First-principles data

## trigonal Pb2 Se1 Sn1 Te2 in No. 164, (10-10) facet, film thickness 15.4 Å
HSE06 hybrid DFT results
calculated VBM–CBM gap: 0.76 eV

## Ga2NP in R3m
optB88-vdW results
calculated VBM–CBM gap: 0.00 eV

## MnAu2Al in Fm-3m, (110) surface, 6.8 Å film
PW91 results
calculated VBM–CBM gap: 0.00 eV

## GeSiO4 in C2
HSE03 results
calculated VBM–CBM gap: 5.73 eV

## body-centered tetragonal In, (101) facet, film thickness 8.3 Å
GGA-PBEsol results
calculated VBM–CBM gap: 0.00 eV
experiment: bulk In (I4/mmm): band gap 0 eV (a metal, no gap)

## Co2ZrSi2 in I4/mmm, (100) surface, 5.6 Å film
revPBE results
calculated VBM–CBM gap: 0.00 eV

## monoclinic ordered Zr0.25Ti0.75N in No. 12
GGA-PBE results
calculated VBM–CBM gap: 0.00 eV

## rhombohedral ordered Sn0.25Si0.75 in No. 160, (11-20) facet, d_slab = 8.1 Å, hydrogen termination
HSE06@PBE results
calculated VBM–CBM gap: 1.76 eV

## rocksalt CaS in No. 225, (001) facet, film thickness 5.6 Å
GGA-PBEsol results
calculated VBM–CBM gap: 2.56 eV
experiment: bulk CaS (NaCl type, Fm-3m): band gap 4.43 eV (single crystal, 2 K, indirect, X conduction band to Γ valence band)

## AlNbO4 in Cmmm, (010) surface, 9.7 Å film
HSE06 hybrid DFT results
calculated VBM–CBM gap: 2.89 eV

## monoclinic Mo1 Se10 Sn2 Ti2 in No. 5, atomically thin sheet, 1L
r2SCAN+rVV10 results
calculated VBM–CBM gap: 0.00 eV

## rhombohedral Al1 In1 O3 in No. 161, (11-20) facet, film thickness 5.2 Å
HSE06@PBE results
calculated VBM–CBM gap: 3.12 eV

## MgCdS2 in P3m1, (11-20) surface, 4.1 Å film
r2SCAN meta-GGA results
calculated VBM–CBM gap: 3.40 eV

## tetragonal Br2 Cd1 in No. 115
HSE06 hybrid DFT results
calculated VBM–CBM gap: 3.37 eV
experiment: Br2 Cd1 (R-3m): band gap 4.47 eV

## Zr, (111) thin film, t ≈ 10 Å, outermost Zr atoms replaced with Ta
RPBE results
calculated VBM–CBM gap: 0.00 eV

## Ni2 Ta1, (110) thin film, around 11 Å in thickness
r2SCAN meta-GGA results
calculated VBM–CBM gap: 0.00 eV

## PdAuSn8 in C222
revPBE results
calculated VBM–CBM gap: 0.00 eV

## hexagonal N6 Nb1 Ta5 in No. 189
GGA-PBEsol results
calculated VBM–CBM gap: 0.00 eV

## As2 Cr1 Mn1, (010) thin film, about 12 Å thick, orientation given in the ordered crystal's axes, with molybdenum in place of the outermost chromium
r2SCAN meta-GGA results
calculated VBM–CBM gap: 0.00 eV

## trigonal C1 N1 Ta2 in No. 156, (11-20) facet, film thickness 8.1 Å
GGA-PBEsol results
calculated VBM–CBM gap: 0.00 eV

## hcp Fe, (0001) facet, film thickness 7.6 Å
DFT-LDA results
remark: doubtful
calculated VBM–CBM gap: 0.00 eV
experiment: bulk Fe (Im-3m): band gap 0 eV (a metal, no gap)

## spinel MgRh2O4
HSE06@PBE results
calculated VBM–CBM gap: 2.94 eV

## triclinic Hg1 S3 Se1 Sn1 Zn1 in No. 1
HSE06 hybrid DFT results
calculated VBM–CBM gap: 2.07 eV

## monoclinic Hf4 Pt1 S8 Se2 in No. 8
GGA-PBE results
calculated VBM–CBM gap: 0.76 eV

## orthorhombic Ge6 Nb1 Ta2 in No. 21
LDA (VWN) results
calculated VBM–CBM gap: 0.00 eV

## alpha-quartz SiO2 in No. 154
HSE06 hybrid DFT results
calculated VBM–CBM gap: 7.67 eV
experiment: band gap 9.0 eV (quartz, approximate)

## KSbS2 in C2/c, (001) surface, 11.7 Å film
PBE0@PBE results
calculated VBM–CBM gap: 2.83 eV
experiment: bulk KSbS2 (C2/c): band gap 1.67 eV (polycrystal, 300 K, database entry flagged as not calculated)

## monoclinic ordered Ge0.5Sn0.5SiHfN4 in No. 6
HSE03 results
calculated VBM–CBM gap: 2.96 eV

## tetragonal Bi1 Cu1 O1 Se1 in No. 129, (100) facet, film thickness 7.7 Å
HSE06 hybrid DFT results
calculated VBM–CBM gap: 1.29 eV
experiment: bulk Bi1 Cu1 O1 Se1 (ZrSiCuAs type, P4/nmm): band gap 0.82 eV

## tetragonal Pb1 Se1 Sn1 Te1 in No. 129
GGA-PBEsol results
calculated VBM–CBM gap: 0.00 eV

## Ga2AlAs3 in P3m1, (11-20) surface, 10.0 Å film
r2SCAN+rVV10 results
calculated VBM–CBM gap: 1.06 eV

## Si2N2O in Cmc21, (110) surface, 14.2 Å film
HSE06@PBE results
calculated VBM–CBM gap: 5.27 eV